Computed values

According to GGA-PBEsol, Ru6Zn5Sn in Cmmm (on the lattice of Ru6Al5Sn) has a net spin moment of 0.2 Bohr magnetons per atom.
At the GGA-PBEsol level, Mn4OsGa in #12 (remark: doubtful) shows a net spin moment of 0.3 Bohr magnetons per atom.
At the vdW-DF-cx level, nickel shows a net spin moment of 0.6 Bohr magnetons per atom. As measured, Ni (Fm-3m) has a saturation moment per atom of 0.62 μB (ground state).
At the HSE level, Ba2NiF6 in #164 shows a net spin moment of 0.2 Bohr magnetons per atom.
According to r²SCAN, TiMnTe4 in #12 has a net spin moment of 0.6 Bohr magnetons per atom.
According to HSE, La2CoO4 in #64 (in the ferromagnetic phase) has a net spin moment of 0.1 Bohr magnetons per atom.
According to r²SCAN, KSmO2 in #166 has a net spin moment of 1.2 Bohr magnetons per atom.
At the HSE level, B20 manganese monogermanide (-1.5% strain applied along the [001] axis) shows a net spin moment of 1.3 Bohr magnetons per atom. Experiment gives unstrained MnGe (cubic B20 (FeSi type), P213) a saturation moment per atom of 1 μB (ceramic, high-field magnetisation).